* Mn2 Mo3 Ni3 Pt2 (space group P4/mmm), (110)-plane biaxial strain: -2%: BEEF-vdW density of states within about 0.2 eV of the Fermi energy 0.869 states/eV per atom, spin polarization near the Fermi level -9.56 %, largest on-site spin moment 3.363 μB
* Ag1 Cu1 In6 Ni4 (space group P2/m): BEEF-vdW density of states within about 0.4 eV of the Fermi energy 0.493 states/eV per atom
* Ga3 Hg1 Ir4 (space group P4/mmm): SCAN density of states within about 0.2 eV of the Fermi energy 0.378 states/eV per atom
* Ge2 Si7 Sn3 (space group P3m1): HSE06 hybrid DFT calculated Eg^dir 0.741 eV
* Bi5 La6 Sb1 (space group C2/m): mBEEF density of states within about 0.4 eV of the Fermi energy 0.143 states/eV per atom
* ordered In0.5Sc0.5N (space group P-3m1), ordered P-3m1 structure with 25% unlike-atom pairs: SevenNet-l3i5 (machine-learned potential) V/N 14 Å3/atom
* Co2 Fe4 Ni3 Pt1 (space group Amm2): vdW-DF2 calculated energy band gap 0.0 eV
* F6 N1 O2 V1 (space group Cmmm): r2SCAN+D3(BJ) (remark: doubtful) hole effective mass mh* harmonically averaged over directions 5.441 m0
* Li1 Sb1 Sr1 (space group P63/mmc): DFT (PBEsol) (remark: without LO-TO splitting) highest phonon wavenumber at q = 0 (without LO–TO splitting) 372 1/cm
* A15 V3Sn, uniaxial [111] strain of -1.2%: HSE06 hybrid DFT calculated energy band gap 0.0 eV [experiment: unstrained V3Sn (Pm-3n): band gap = 0 eV (a metal, no gap)]
* Al1 Ni6 Te2 (space group I4mm), uniaxial [001] strain of +3%: vdW-DF density of states within about 0.2 eV of the Fermi energy 0.592 states/eV per atom
* Cd3 O1 Sn1 (space group Pm-3m): optB88-vdW density of states within about 0.2 eV of the Fermi energy 0.426 states/eV per atom, elastic stiffness constant C11 73.73 GPa, elastic stiffness constant C12 60.77 GPa, elastic stiffness constant C44 -6.28 GPa
* Bi8 O2 Se3 Te1 (space group Pm): mBEEF (remark: doubtful: it includes the strain energy of another functional's geometry) enthalpy of formation -0.3 eV per atom
* NaCl-type neptunium nitride: r2SCAN meta-GGA (remark: doubtful) enthalpy of formation -1.6 eV per atom [experiment: formation enthalpy = -305 kJ/mol (298.15 K, assessed value, from vaporisation data near 2000 K, vapour pressure measurements)]
* CH7N7O4 (space group Pc), (001)-plane biaxial strain: -2%: r2SCAN+D3(BJ) longest O–X distance (X = first-shell neighbor) 1.246 Å
* Bi4 Ir4 S3 Te1 (space group R3): HSE06 hybrid DFT unit-cell edge length a 8.913 Å, unit-cell edge length c 10.67 Å, crystal density 12.41 g/cm3, nearest-neighbor distance averaged over all atoms 2.539 Å